r2SCAN+rVV10 run on Rb2MnGeCl6 (Amm2, orthorhombic) finished: average volume per atom = 26.8 Å3/atom
r²SCAN run on Li2AlTeI3 (Cm) finished: high-frequency dielectric constant = 3.94
r²SCAN run on LiMg2AgIn2 (Pmma) finished: formation energy per atom = -0.17 eV atom⁻¹
HSE06 run on KNa2BN2 (I4/mmm) finished: calculated direct gap E_g^dir = 3.46 eV, D_calc = 2.25 g/cc, decomposition energy ΔE_d (compound minus competing phases) = -16 meV per atom
r2SCAN+rVV10 run on K3Au4Zn5 (P-3m1) finished: formation energy per atom = -0.21 eV atom⁻¹
r²SCAN run on CaYAlO4 (I4mm) (remark: without LO-TO splitting) finished: ω_max(Γ) = 810 1/cm
r²SCAN run on SrMoO4 (I41/amd) finished: average volume per atom = 16.8 Å3/atom; vs measured: SrMoO4 (I41/a): volume = 14.55 Å³/atom (diffraction)
r²SCAN run on Ga8S9 (P-3m1, trigonal) finished: formation energy per atom = -0.77 eV atom⁻¹
r²SCAN run on Rb2W4O13 (P1, triclinic) finished: D_calc = 6.58 g/cc, decomposition energy ΔE_d (compound minus competing phases) = -17 meV per atom, cohesive energy = 6.07 eV atom⁻¹
r²SCAN run on ordered Mg0.75Zn0.25O (Pm-3m, cubic) finished: average volume per atom = 9.4 Å3/atom
r²SCAN run on antiperovskite MnFe3N finished: maximum local magnetic moment = 3.74 Bohr magnetons, saturation magnetization = 2.41 T, unsigned degree of spin polarisation at E_F = 69 %, E(lowest non-FM order) − E(FM) = 49 meV per magnetic atom
r²SCAN run on Pb2Si5O12 (I-4, tetragonal) finished: high-frequency dielectric constant = 2.63, min. optical phonon freq. (Γ point) = -25 1/cm, maximum zone-center phonon frequency with LO-TO splitting = 1261 1/cm
r²SCAN run on CaBeSiO4 (Cc, monoclinic) finished: D_calc = 3.05 g/cc, decomposition energy ΔE_d (compound minus competing phases) = 19 meV per atom, cohesive energy = 6.31 eV atom⁻¹
r²SCAN run on SrGa4As4 (P-3m1) finished: D_calc = 5.18 g/cc, decomposition energy ΔE_d (compound minus competing phases) = 36 meV per atom, cohesive energy = 3.34 eV atom⁻¹
r²SCAN run on Pd3IrTe4 (P-3m1, trigonal), wavelength: 633, thickness: 10 finished: CIE 1976 colour parameter b* = 8, chroma √(a*² + b*²) = 8, solar-weighted absorptance of a planar surface = 33 %, daylight transmittance at a film thickness of 10 nm = 34 %, width of the spectral range with hyperbolic behavior = 0.00 eV, reflectance difference between polarizations at 633 nm = 7 points
PBE run on Tc2PdAl2 (I4/mmm, tetragonal) finished: calculated band gap = 0.00 eV
r2SCAN+rVV10 run on TlCl3 (C2/m, monoclinic) finished: average volume per atom = 27.7 Å3/atom
r²SCAN run on ZrTa2Tc2Os (Cmmm, orthorhombic) finished: average volume per atom = 16.4 Å3/atom
r²SCAN run on MoSi (Pm-3m, cubic) (remark: the magnetic order is undecided) finished: maximum local magnetic moment = 0.14 Bohr magnetons, saturation magnetization = 0.08 T, unsigned degree of spin polarisation at E_F = 2 %, E(lowest non-FM order) − E(FM) = 1 meV per magnetic atom
PBEsol run on rock salt InSe (Fm-3m, cubic) finished: room-temperature resistivity = 36.2 micro-ohm cm
r²SCAN run on BaGe3 (I4/mmm, tetragonal) finished: D_calc = 5.99 g/cc, decomposition energy ΔE_d (compound minus competing phases) = 142 meV per atom, cohesive energy = 3.75 eV atom⁻¹, DOS at the Fermi level = 0.40 per eV per atom
PBE run on NaAu4Zn2 (I4/mmm) finished: D_calc = 12.19 g/cc, decomposition energy ΔE_d (compound minus competing phases) = 15 meV per atom, cohesive energy = 2.48 eV atom⁻¹, DOS at the Fermi level = 0.21 per eV per atom
r2SCAN+rVV10 run on KNaCd2P2 (Pmma, orthorhombic) finished: calculated band gap = 0.70 eV
r2SCAN+rVV10 run on Hg2BOF3 (Pm, monoclinic) finished: average volume per atom = 17.1 Å3/atom